- silicon diselenide [P-3m1]: revM11 calculated min. direct gap 6.357 eV
- tin(II) oxalate [C2/c], (001) in-plane biaxial strain of -0.5%: rev-vdW-DF2 calculated min. direct gap 2.493 eV
- Mg₄SnSiO₈ [P3m1], under uniaxial strain of +1% in the [1-100] direction: DFT-LDA calculated min. direct gap 2.984 eV
- Ca₂Ti₂SnO₈ [C2/m], under uniaxial strain of -1.5% in the [001] direction: HSE06 hybrid DFT calculated min. direct gap 4.918 eV, m_h* (harmonic average over directions) 2.357 m₀, energy difference ΔE with respect to the unstrained lattice 1.848 meV/atom, longitudinal stress in uniaxial tension (+) or compression (−) -3.038 GPa
- Ca2Ti2S3O3 [Fmm2]: evGW0@r2SCAN calculated min. direct gap 2.170 eV
- ZrTiPd₂Si₂ [P-4m2]: DD-RSH-CAM calculated min. direct gap 0.799 eV
- SrCaS₂O₈ [R-3], under uniaxial strain of -0.8% in the [0001] direction: HSE12 calculated min. direct gap 8.636 eV
- AgHg2GaSe2S2 [P1]: HSE06 hybrid DFT calculated min. direct gap 0.922 eV
- LiInGa₄Se₈ [P-42m]: BLYP calculated min. direct gap 0.611 eV
- thiourea (CH4N2S) [Pnma], at 6 GPa: SG4 calculated min. direct gap 3.021 eV
- BaSrGeS₄ [P2₁/m]: HSE06 hybrid DFT calculated min. direct gap 3.744 eV
- Be₃ZnS₃Te [Pm]: r2SCAN meta-GGA calculated min. direct gap 2.108 eV
- Al6Se5S [P3m1]: HSE06+D3 calculated min. direct gap 3.174 eV, m_h* (harmonic average over directions) 0.584 m₀
- AgBC4PN3 [R3m], +1.2% uniaxial strain along [11-20]: DFT (PBEsol) calculated min. direct gap 3.795 eV
- 2H-copper aluminum oxide [P6₃/mmc], (10-10) in-plane biaxial strain of +0.5%: SCAN+rVV10 calculated min. direct gap 2.796 eV
- AlGaS2Te [Pmm2], +4.5% shear strain between [100] and [001]: HSE06 hybrid DFT calculated min. direct gap 3.268 eV, m_h* (harmonic average over directions) 2.106 m₀, energy difference ΔE with respect to the unstrained lattice 3.713 meV/atom, shearing stress (τ) 1.020 GPa
- lakargiite (calcium zirconate), at a pressure of 4 GPa: HSE06 hybrid DFT calculated min. direct gap 5.740 eV
- calcium plumbate [I4/mmm]: DFT (PBEsol) calculated min. direct gap 1.926 eV
- C₁₆H₁₆N₂S₄ [P-1], at a pressure of 2 GPa: optB88-vdW calculated min. direct gap 1.751 eV
- Cs2BaSrTe2F2 [P4mm], at 6 GPa: GW (G0W0 from HSE06) calculated min. direct gap 2.579 eV
- Sr4As2ClBr [P-1], at 1.5 GPa: HSE06 hybrid DFT calculated min. direct gap 1.157 eV, m_h* (harmonic average over directions) 0.367 m₀
- BAl₃P₄ [Amm2]: GW (G0W0 from HSE06) calculated min. direct gap 2.108 eV
- Mg₇S₂Se₂Te₃ [R3m], (11-20) in-plane biaxial strain of -0.75%: HSE06 hybrid DFT calculated min. direct gap 2.349 eV, energy difference ΔE with respect to the unstrained lattice 0.785 meV/atom, mean in-plane normal stress in the tension-positive convention -0.578 GPa
- germanium diselenide [Fdd2], (100) in-plane biaxial strain of +2.4%: PBEsol+D3 calculated min. direct gap 1.641 eV; vs observed: unstrained GeSe2 (P21/c): band gap = 2.74 eV (at an unstated temperature)
- InAlS3 [R3c], -1% biaxial strain in the (0001) plane: HSE06@PBE calculated min. direct gap 2.843 eV
- InGaO₃ [P6₁], -3% strain along the [0001] axis, no transverse cell relaxation: HSE06 hybrid DFT calculated min. direct gap 3.708 eV, energy difference ΔE with respect to the unstrained lattice 5.424 meV/atom, longitudinal stress in uniaxial tension (+) or compression (−) -3.380 GPa; vs observed: unstrained InGaO3 (β-Ga2O3 type, C2/m): band gap = 3.3 eV (approximate)
- LiGaO2 [P63/mmc]: HSE06 hybrid DFT calculated min. direct gap 4.551 eV; vs observed: LiGaO2 (Pna21): band gap = 5.2 eV
- silicon tetrabromide [C2/c], at a pressure of 8 GPa: HSE12s calculated min. direct gap 5.453 eV
- CH₃N₃O₂S [P-1], under uniaxial strain of +1% in the [001] direction: DD-r2SCANH calculated min. direct gap 8.329 eV
- cadmium sulfide [R3m], at a pressure of 4.5 GPa: HSE06 hybrid DFT calculated min. direct gap 2.315 eV, m_h* (harmonic average over directions) 0.398 m₀; vs observed: CdS (P63mc) at ambient pressure: hole mass = 0.81 m_e (300 K); CdS (wurtzite, P63mc) at ambient pressure: band gap = 2.42 eV (at Γ)
- Cs4CdSc2Cl12 [R-3m], +2.25% shear strain between [11-20] and [1-100]: DFT (PBEsol) calculated min. direct gap 3.633 eV
- Cs₄WO₅ [I4]: DD-PBE0 calculated min. direct gap 5.586 eV